Calculations on Zn12Nb2TiTa (I4/mmm) with HSE06 yield a calculated VBM–CBM gap of 0.00 eV. With HSEsol, we obtain for a (010) film of Sr4RhAg (about 14 Å thick (on the ordered crystal's own axes), with La for the outermost Sr) a calculated VBM–CBM gap of 0.00 eV. With PBEsol, we obtain for K3H2F (Immm) a calculated VBM–CBM gap of 3.62 eV. Calculations on the (010) SnK2RbSb3 surface (Cm) (10.8 Å thick film) with HSE06 yield a calculated VBM–CBM gap of 0.00 eV. With r2SCAN, we obtain for the (11-20) MnYC2 surface (P63/mmc) (6.7 Å thick film) a calculated VBM–CBM gap of 0.00 eV. With r2SCAN+SOC, we obtain for ordered In0.5Al0.5As0.75Sb0.25 (Cm) a calculated VBM–CBM gap of 0.49 eV. Calculations on Mn3Cu4Ge2 (P-62m) with PBEsol+DMFT yield a calculated VBM–CBM gap of 0.00 eV. With PBEsol, we obtain for Sc5Pd4Zn (P4/mmm) a calculated VBM–CBM gap of 0.00 eV. Calculations on a (001)-oriented film of Ni6Fe5Ge (roughly 10 angstroms thick, using the ordered phase's crystallographic axes, outermost iron atoms replaced by cobalt) with HSE06 yield a calculated VBM–CBM gap of 0.00 eV. With HSE06, we obtain for the (110) AlCsSe2 surface (Ama2) (8.3 Å thick film) a calculated VBM–CBM gap of 3.21 eV. With rev-vdW-DF2, we obtain for an atomically thin sheet of Sn3MoHfSe10 (Cm) (1-layer slab) a calculated VBM–CBM gap of 0.00 eV. With HSE06, we obtain for the (100) PtHf2Si2 surface (P4/mbm) (6.3 Å thick film) a calculated VBM–CBM gap of 0.39 eV. Calculations on ZnAgCuSiS4 (I-4) with LDA yield a calculated VBM–CBM gap of 1.40 eV. Calculations on the (110) InAgAuY surface (F-43m) (4.9 Å thick film) with HSE06 yield a calculated VBM–CBM gap of 0.00 eV. Calculations on the (110) surface of RhAl8 (I4/mmm) (11.9 Å film) with rev-vdW-DF2 yield a calculated VBM–CBM gap of 0.00 eV. With HSE06, we obtain for ordered In0.4Ga0.6P0.8As0.2 (Cm) a calculated VBM–CBM gap of 1.60 eV. Calculations on the (11-20) surface of La2FeCoO6 (R-3) (5.4 Å film) with AM05 yield a calculated VBM–CBM gap of 0.00 eV. With HSE06, we obtain for In2Mg6Sr (P4/mmm) a calculated VBM–CBM gap of 0.00 eV. Calculations on the (100) surface of La3Co (Pnma) (10.4 Å film) with r2SCAN yield a calculated VBM–CBM gap of 0.00 eV. In the lab, bulk La3Co (Pnma) shows a band gap of 0 eV (a metal, no gap). With r2SCAN, we obtain for IrBa3O6 (C2/m) (remark: not the ground state) a calculated VBM–CBM gap of 0.52 eV. With PBEsol, we obtain for the (10-10) dinickel silicide surface (P-62m) (16.6 Å thick film) a calculated VBM–CBM gap of 0.00 eV. In experiments on bulk Ni2Si (Pnma), the band gap is 0 eV (metallic, no gap). With BEEF-vdW, we obtain for the (110) surface of Ti3Ru (Fm-3m) (4.4 Å film) a calculated VBM–CBM gap of 0.00 eV. With HSE06, we obtain for Ti3In (Fm-3m) a calculated VBM–CBM gap of 0.00 eV. Calculations on uranium borocarbide (Cmcm) with HSE06 yield a calculated VBM–CBM gap of 0.00 eV. Calculations on Ag4V2Ti (I4mm) with r2SCAN yield a calculated VBM–CBM gap of 0.00 eV. With HISS, we obtain for the (010) surface of GdSeO3Cl (Pnma) (3.5 Å film) a calculated VBM–CBM gap of 6.65 eV. Calculations on Zn2AgPt2 (P4/mbm) with HSE06 yield a calculated VBM–CBM gap of 0.00 eV. Calculations on the (010) surface of PtAu4Ag (Cmc21) (7.4 Å film) with PBEsol yield a calculated VBM–CBM gap of 0.00 eV. Calculations on the (11-20) surface of SnGe4S2Se3 (R3m) (5.9 Å film) with HSE06 (remark: doubtful: the cells may differ in a second way, such as a distortion that only some of them made, so their differences needn't come from the stated change) yield a calculated VBM–CBM gap of 0.84 eV. With HSE12, we obtain for Pb5STe2Se2 (Imm2) a calculated VBM–CBM gap of 0.93 eV. Calculations on IrSbTe (P213) with LDA yield a calculated VBM–CBM gap of 0.71 eV. With HSEsol, we obtain for Nb2SrBa2O8 (R-3m) a calculated VBM–CBM gap of 5.88 eV.